Calculations on Na2GeCl4 [Cmmm] with PBEsol yield a θD from elastic constants of 228.2 K. Calculations on PbMnLa [P4/nmm] with LDA (remark: not the ground state) yield a N(E) within ~0.2 eV of EF of 1.093 states/eV per atom, a spin polarization near the Fermi level of -36.74 % and a largest atomic spin magnetic moment of 3.315 μ_B. With HSE06, we obtain for Lu2Ba3O7 [I4/mmm] (+2% biaxial strain in the (110) plane, other dimensions held) a N(E) within ~0.4 eV of EF of 0.786 states/eV per atom, an energy difference ΔE with respect to the unstrained lattice of 9.183 meV per atom and a mean biaxial stress (tension positive) of 4.029 GPa. With LDA, we obtain for BaCsAs [P4/nmm] a cell volume per atom of 41 Å^3/atom. With HSE06, we obtain for SnSi3 [P-3m1] (+1.5% uniaxial strain along [0001]) a calculated band gap Eg of 0.4 eV. In the lab, HgTe (zincblende, F-43m) shows a band gap of 0.0 eV (298 K, zero-gap, direct). Calculations on cinnabar mercuric telluride with r2SCAN yield a calculated lowest direct bandgap of 1.060 eV. Experiment gives unstrained SnSe2 (P-3m1) a thermal conductivity of 0.9 W/(m K) (single crystal, along c, 300 K, laser flash) and a thermal conductivity of 6.9 W/(m K) (single crystal, in the basal plane, 300 K, laser flash). Calculations on 1T-SnSe2 [P-3m1] (-1.5% biaxial strain in the (0001) plane) with rev-vdW-DF2 yield a lowest zone-centre optic mode frequency (negative when imaginary) of 118.1 1/cm, a directionally averaged lattice thermal conductivity κL at room temperature of 5.880 W/(m K), a basal-plane (⊥ c) lattice thermal conductivity at room temperature of 8.378 W/(m K), a lattice thermal conductivity in the c direction at room temperature of 0.885 W/(m K) and a κl,avg (300 K, no isotope scattering) of 5.987 W/(m K). With WC, we obtain for transjordanite (dinickel phosphide) a N(E) within ~0.2 eV of EF of 0.620 states/eV per atom. Calculations on Zn3Cd3SeTe5 [P3m1] (at 0.5 GPa) with PBEsol yield a lowest zone-centre optic mode frequency (negative when imaginary) of 19.68 1/cm. With HSE06, we obtain for Ga2Al4N5P [P3m1] (+1.5% biaxial strain in the (11-20) plane) a cell volume per atom of 12 Å^3/atom. Calculations on NiSc2S4 [C2/m] with PBEsol+U+SOC (remark: not the ground state) yield a net magnetization of 0.0 μ_B/atom. Calculations on BaSr3Mg2AsP3 [Cm] with PBEsol yield a cell volume per atom of 28 Å^3/atom. Calculations on ZrAl4SiO10 [Amm2] with PBEsol (remark: doubtful) yield an electron effective mass m* of 2.58 mₑ. Calculations on Bi3Ga3TeSe5 [Cm] with r²SCAN+SOC (remark: doubtful: it includes the strain energy of another functional's geometry) yield an excess enthalpy over a mechanical mixture of R-3m GaBiTe2 and R-3m GaBiSe2 of 8.147 meV per atom. Calculations on NaIF6 [R-3] with r²SCAN+D3(BJ)-ATM yield a lowest zone-centre optic mode frequency (negative when imaginary) of -123.2 1/cm, an average high-frequency dielectric constant of 2.489, an isotropically averaged refractive index n(λ → ∞) of 1.578 and a ne − no of 0.043. Calculations on CsCl-type RhMn with optPBE-vdW (remark: without LO-TO splitting) yield a highest Γ-point phonon frequency of 216 1/cm. With r2SCAN, we obtain for AlIn3N3Sb [P3m1] (on the lattice of In3AlN3As) a lowest zone-centre optic mode frequency (negative when imaginary) of 35.90 1/cm. Calculations on Zn3Cd4S6Se [R3m] (at 3 GPa) with Stillinger-Weber (force field) (remark: without LO-TO splitting) yield a highest Γ-point phonon frequency of 469 1/cm. Calculations on MoW2B2 [P4/mbm] with MS1 yield a N(E) within ~0.2 eV of EF of 0.404 states/eV per atom. Calculations on PbSi4C5 [I-4m2] with PET-MAD-S 1.6+D3(BJ) (machine-learned potential) yield a cell volume per atom of 12 Å^3/atom. Calculations on C49 HfSi2 [Cmcm] (+1% biaxial strain in the (010) plane) with PBEsol yield a lowest zone-centre optic mode frequency (negative when imaginary) of 111.0 1/cm. Calculations on GaRuTi [P-62m] with PBEsol (remark: without LO-TO splitting) yield a highest Γ-point phonon frequency of 324 1/cm. Calculations on ZnBaSiGe2 [I4mm] with HSE06 yield a N(E) within ~0.2 eV of EF of 0.249 states/eV per atom. Calculations on Ga2Fe2Rh3Co [Fmmm] with HSE06 yield a formation energy from the elements of -0.7 eV/atom.